Computed values

CsZr2Br9 (P2/c, #13) by r2SCAN+rVV10 → energy above hull 1 meV/atom, cohesive energy 3.88 eV/atom, density 4.30 g/cm³
C13H11BrF3NO4 (P-1, #2) by r2SCAN+SOC → r2SCAN gap with the coupling 3.55 eV
Ca2Y2In3 (R-3m, #166) by r2SCAN meta-GGA → states at the Fermi level per eV per atom of its element (Ca 3d) 0.46, states at the Fermi level per eV per atom of its element (Y 4d) 1.07, states at the Fermi level per eV per atom of its element (In 5s) 0.035, states at the Fermi level per eV per atom of its element (In 5p) 0.46
silver antimonate (C2/m, #12) by HSE06 hybrid DFT → computed least direct gap 1.74 eV, computed band gap with spin-orbit coupling 1.71 eV, computed least direct gap with spin-orbit coupling 1.71 eV; vs expt.: AgSbO3 (Fd-3m): optical gap 2.3 eV (at room temperature, by spectroscopic ellipsometry, on a polished pressed pellet); AgSbO3 (R-3): optical gap 2.5 eV (at room temperature, by spectroscopic ellipsometry, on a pressed pellet)
C5H7N11O6 (P-1, #2) by r2SCAN+rVV10 → electron effective mass 5.40 electron masses
C28H29NO5 (P1) by r2SCAN+rVV10 → volume 8.8 Å³ per atom
La2Pd2Au (P4/mbm) by r2SCAN meta-GGA → resistivity times mean free path along worst axis 16.2 ×10⁻¹⁶ Ω m²
Ag15Al4Sn (P4/mmm, #123) by r2SCAN meta-GGA → volume 17.1 Å³ per atom
YScMgCo (P4mm, #99) by r2SCAN meta-GGA → reflectance (450 nm) 54 %, reflectance (550 nm) 52 %, reflectance (633 nm) 49 %, reflectance (650 nm) 49 %
Y2Te (C2/m) by r2SCAN+rVV10 → mean Bader charge (Y) 0.83 e, mean Bader charge (Te) -1.67 e
Na2SiAs2 (Ibam, #72) by r2SCAN shifted to the HSE06 gap → refractive index at 589 nm (along a) 3.04, refractive index at 589 nm (along b) 3.06, refractive index at 589 nm (along c) 3.58
La2MnGe3 (Fmmm) by r2SCAN meta-GGA → mean Bader charge (La) 1.45 e, mean Bader charge (Mn) 0.07 e, mean Bader charge (Ge) -0.99 e